Computed values

GGA-PBE gives rutile (TiO2) an average volume per atom of 10.7 Å³ per atom. In the lab, it shows a volume of 10.41 Å³/atom (diffraction).
GGA-PBEsol gives orthorhombic K1 La1 O6 Ti2 (Amm2) (biaxial ε∥ = +1%, (001) plane) an average volume per atom of 11.9 Å³ per atom.
WC gives rock-salt CuO (P = 16 GPa) a DOS at EF of 0.661 states/eV per atom and an average electron speed at the Fermi level of 5.004 10⁵ m/s.
GGA-PBE predicts that InAlO3 (Cm) (-2.25% uniaxial strain along [001]) (remark: doubtful) has a hole conductivity effective mass (directional harmonic mean) of 3.685 m_0.
GGA-PBE gives monoclinic Ge2 Pb2 Sc1 Ta1 (C2) a d_min(Ge–first shell) of 2.822 angstrom and a maximum first-shell bond length around germanium of 2.943 angstrom.
GGA-PBE gives RuVO3 (R3c) (remark: not the ground state) a calculated bandgap energy of 0.00 eV.
GFN1-xTB (tight binding) predicts that monoclinic As1 In4 P3 (Cm) (+1% biaxial strain in (010), no Poisson relaxation) has a ΔE vs. the undeformed cell of 2.318 meV/atom and a mean in-plane normal stress in the tension-positive convention of 1.370 GPa.
r²SCAN predicts that rhombohedral C1 Ti2 (R-3m) has a near-Fermi-level density of states (DOS, window half-width ≈ 0.2 eV) of 0.644 states/eV per atom and an average electron speed at the Fermi level of 2.961 10⁵ m/s.